[rev-vdW-DF2] InNb3 (Cmmm): density of states within about 0.2 eV of the Fermi level = 0.942 states/eV per atom
[PBEsol] Rh2Sc2Zn (Immm): volume = 16.9 Å³ per atom
[PET-MAD-S 1.6 (machine-learned potential)] AlV2 (Cmcm), +3% biaxial strain in the (010) plane: energy relative to the unstrained cell = 10.67 meV/atom, mean in-plane stress, positive in tension = 4.254 GPa
[HSE06] CdZn2Te3 (Cmc21): calculated band gap = 1.93 eV
[BEEF-vdW] As2In4NSb (P3m1): volume = 28.2 Å³ per atom
[HSE06] AgNaSe (Cmme), on the lattice of NaAgS: calculated smallest direct gap = 3.171 eV
[optPBE-vdW] NbRh3 (Pm-3m): formation energy = -0.54 eV per atom
[PET-OMat-S (machine-learned potential)] V3Ag2 (I4/mmm): bulk modulus = 121 GPa
[rVV10] BrI3O4Y4 (Cm): bulk modulus = 34 GPa
[MACE-MPA-0 (machine-learned potential)] NRu2Zr (Cmmm): lowest optical phonon at the zone centre (negative if imaginary) = 97.98 cm⁻¹
[GW (G0W0 from r2SCAN)] delafossite AgInO2 (R-3m), +2.4% uniaxial strain along [1-100], other dimensions held: calculated band gap = 1.66 eV; vs observed: unstrained AgInO2 (R-3m): band gap 2.0 eV
[MACE-MPA-0 (machine-learned potential)] Al4Ge2LaNi (R-3m) (remark: without LO-TO splitting): highest zone-center phonon = 289 cm⁻¹
[HISS] CrB-type BW, -1.2% uniaxial strain along [010]: calculated band gap = 0.00 eV; vs observed: unstrained BW (Cmcm): band gap 0 eV (a metal, no gap)
[PET-OMat-S (machine-learned potential)] SeTeY2 (R3m), -0.75% uniaxial strain along [11-20]: energy relative to the unstrained cell = 0.299 meV/atom, uniaxial stress, positive in tension = -0.443 GPa
[PET-OMat-S (machine-learned potential)] As2W (C2/m), +3% uniaxial strain along [010], other dimensions held: energy relative to the unstrained cell = 8.121 meV/atom, uniaxial stress, positive in tension = 4.776 GPa
[r2SCANh] C3S2 (Cmce): calculated smallest direct gap = 2.892 eV
[LDA] V3ZnCu (I4mm): volume = 12.4 Å³ per atom
[PBEsol] LaPdSi (P-6m2), -2.4% uniaxial strain along [1-100]: density of states within about 0.2 eV of the Fermi level = 0.761 states/eV per atom, mean Fermi velocity = 3.761 10⁵ m/s, energy relative to the unstrained cell = 3.052 meV/atom, uniaxial stress, positive in tension = -1.887 GPa
[r2SCAN] IrLaZn (P-6m2): lowest optical phonon at the zone centre (negative if imaginary) = 60.83 cm⁻¹
[HSE06] Mg5ZnO6 (P-6m2), -1% biaxial strain in the (11-20) plane: calculated smallest direct gap = 4.713 eV
[PET-MAD-S 1.6+D3(BJ) (machine-learned potential)] montroydite (HgO) (Pnma): mean lattice thermal conductivity at 300 K = 5.861 W/(m K), mean lattice thermal conductivity at 300 K with a single isotope of each element = 5.892 W/(m K)
[GW (G0W0 from PBEsol)] Fe2NbSb2V (P-4m2): calculated band gap = 0.38 eV
[PBEsol+D3(BJ)] Al4BaGe2Si (P4/mmm) (remark: doubtful: it includes the strain energy of another functional's geometry): formation energy = -0.19 eV per atom
[r2SCAN] C2SnV4Zn (P-6m2): formation energy = -0.41 eV per atom
[TASK] BiSc3Te6 (R3m): electron effective mass = 0.80 electron masses
[PBEsol] PbSb4SnZn2 (I-4), at 1.5 GPa: density of states within about 0.2 eV of the Fermi level = 0.085 states/eV per atom
[AM05] Zr3PtNi2Zn3 (P-62m): volume = 15.6 Å³ per atom
[r2SCAN] BrCs (P6_3/mmc): lowest optical phonon at the zone centre (negative if imaginary) = 41.12 cm⁻¹
[r2SCAN] Ge6SiSn (I-4), +2% biaxial strain in the (001) plane (remark: without LO-TO splitting): highest zone-center phonon = 359 cm⁻¹
[r2SCAN] In3Ga2Bi5 (R3m), on the lattice of In3Ga2Sb5: lowest optical phonon at the zone centre (negative if imaginary) = 12.66 cm⁻¹
[r2SCAN] NbCo3 (Fmmm): density of states within about 0.4 eV of the Fermi level = 0.872 states/eV per atom, spin polarisation near the Fermi level = -62.08 %, largest spin moment on one atom = 1.274 μB
[rVV10] MoS2 (R-3m), on the lattice of HfS2 (remark: doubtful): lowest optical phonon at the zone centre (negative if imaginary) = 172.1 cm⁻¹